According to DFT-HSE06, NaHCl2 (Pnnm) (+3% uniaxial strain along [010]) (remark: doubtful: two programs disagree under PBEsol) has a unit-cell parameter c of 4.176 angstrom.
At the DFT-r2SCAN level, WPd6Ga (P4/mmm) (+1% biaxial strain in the (100) plane) shows a unit-cell parameter c of 7.920 angstrom, a volumetric mass density of 12.39 g/cm3, an average nearest-neighbor distance ⟨dNN⟩ of 2.730 angstrom, a smallest first-neighbour distance of palladium of 2.721 angstrom, a maximum first-shell bond length around palladium of 2.827 angstrom and an out-of-plane strain normal to (100) of -1.134 %.
At the DFT-r2SCAN level, TaV₂C₂ (tantalum vanadium carbide) (R-3m, #166) ((11-20) plane strained biaxially by +1.6%) shows a unit-cell parameter c of 21.37 angstrom, a volumetric mass density of 8.965 g/cm3, an average nearest-neighbor distance ⟨dNN⟩ of 2.069 angstrom, a smallest first-neighbour distance of vanadium of 2.029 angstrom, a maximum first-shell bond length around vanadium of 2.053 angstrom and an out-of-plane strain normal to (11-20) of -0.806 %.
According to DFT-r2SCAN, Sn₂PbSe₂Te (P3m1, #156) (remark: doubtful: the cell may not be fully relaxed) has a unit-cell parameter c of 10.72 angstrom and an average nearest-neighbor distance ⟨dNN⟩ of 3.055 angstrom.
According to DFT-HSE06, Ba₂CaF₆ (barium calcium fluoride) (I4/mmm, #139) (remark: doubtful: two programs disagree under PBEsol) has a unit-cell parameter c of 16.17 angstrom.
According to DFT-PBEsol, ordered AmOBr₀.₅Cl₀.₅ (P4mm, #99) ((100) plane strained biaxially by +3%) has a unit-cell parameter c of 7.295 angstrom, a volumetric mass density of 9.246 g/cm3, an average nearest-neighbor distance ⟨dNN⟩ of 2.560 angstrom, a smallest first-neighbour distance of bromine of 3.205 angstrom, a maximum first-shell bond length around bromine of 3.488 angstrom and an out-of-plane strain normal to (100) of -1.991 %.
At the r2SCAN+D3(BJ) level, Al₂NP (R3m, #160) ((10-10) plane strained biaxially by -0.8%) shows a unit-cell parameter c of 17.16 angstrom, a volumetric mass density of 2.805 g/cm3, an average nearest-neighbor distance ⟨dNN⟩ of 2.009 angstrom, a smallest first-neighbour distance of nitrogen of 1.882 angstrom, a maximum first-shell bond length around nitrogen of 2.063 angstrom and an out-of-plane strain normal to (10-10) of 0.542 %.
In the lab, unstrained HfGeO4 (I41/a) shows a = 4.862, c = 10.497 Å. At the DFT-r2SCAN level, HfGeO₄ (I4₁/a, #88) ((110) plane strained biaxially by -1.2%) shows a unit-cell parameter c of 10.35 angstrom, a volumetric mass density of 8.621 g/cm3, an average nearest-neighbor distance ⟨dNN⟩ of 1.826 angstrom, a smallest first-neighbour distance of germanium of 1.767 angstrom, a maximum first-shell bond length around germanium of 1.775 angstrom and an out-of-plane strain normal to (110) of 1.044 %.
At the DFT-r2SCAN level, LiTiPb₂O₆ (lithium titanium lead oxide) (R3, #146) (ε_[1-100] = -3%, uniaxial) shows a unit-cell parameter c of 14.81 angstrom, a volumetric mass density of 7.524 g/cm3, an average nearest-neighbor distance ⟨dNN⟩ of 2.007 angstrom, a smallest first-neighbour distance of lead of 2.123 angstrom, a maximum first-shell bond length around lead of 2.370 angstrom and a strain averaged over the two transverse directions of 1.025 %.
In the lab, S (R-3) shows a = 10.818, c = 4.28 Å (rhombohedral, S6 rings, 298 K, X-ray diffraction). At the HSE06+D3 level, rhombohedral S (R-3, #148) (remark: doubtful: two programs disagree under rev-vdW-DF2) shows a unit-cell parameter c of 4.532 angstrom.
At the rev-vdW-DF2 level, BrI (P6₃/mmc, #194) (remark: doubtful) shows a unit-cell parameter c of 8.126 angstrom.
According to DFT-r2SCAN, intermetallic CaLaZn (I4mm, #107) (ε_[100] = -0.8%, uniaxial) has a unit-cell parameter c of 13.74 angstrom, a volumetric mass density of 4.427 g/cm3, an average nearest-neighbor distance ⟨dNN⟩ of 3.168 angstrom, a smallest first-neighbour distance of zinc of 3.164 angstrom, a maximum first-shell bond length around zinc of 3.175 angstrom and a strain averaged over the two transverse directions of 0.203 %.
According to DFT-r2SCAN, intermetallic Ni₄Cu₃Zn (I4/mmm, #139) ((100) plane strained biaxially by -0.8%) has a unit-cell parameter c of 11.13 angstrom, a volumetric mass density of 9.291 g/cm3, an average nearest-neighbor distance ⟨dNN⟩ of 2.408 angstrom, a smallest first-neighbour distance of nickel of 2.400 angstrom, a maximum first-shell bond length around nickel of 2.441 angstrom and an out-of-plane strain normal to (100) of 0.532 %.
At the DFT-PBEsol level, RbLiSe (rubidium lithium selenide) (P4/nmm, #129) (ε_[100] = +2.4%, uniaxial) shows a unit-cell parameter c of 7.370 angstrom, a volumetric mass density of 3.634 g/cm3, an average nearest-neighbor distance ⟨dNN⟩ of 2.881 angstrom, a smallest first-neighbour distance of rubidium of 3.377 angstrom, a maximum first-shell bond length around rubidium of 4.046 angstrom and a strain averaged over the two transverse directions of -0.575 %.
When unstrained CoSn2 (C16 (CuAl2 type), I4/mcm) is measured, a = 6.361, c = 5.452 Å (X-ray diffraction). At the DFT-r2SCAN level, intermetallic CoSn₂ (I4/mcm, #140) (ε_[100] = +3%, uniaxial) shows a unit-cell parameter c of 5.395 angstrom, a volumetric mass density of 8.928 g/cm3, an average nearest-neighbor distance ⟨dNN⟩ of 2.706 angstrom, a smallest first-neighbour distance of tin of 2.711 angstrom, a maximum first-shell bond length around tin of 3.456 angstrom and a strain averaged over the two transverse directions of -0.586 %.
At the DFT-PBEsol level, intermetallic Ti₂NiAl₂ (R3m, #160) (remark: doubtful) shows a unit-cell parameter c of 32.34 angstrom.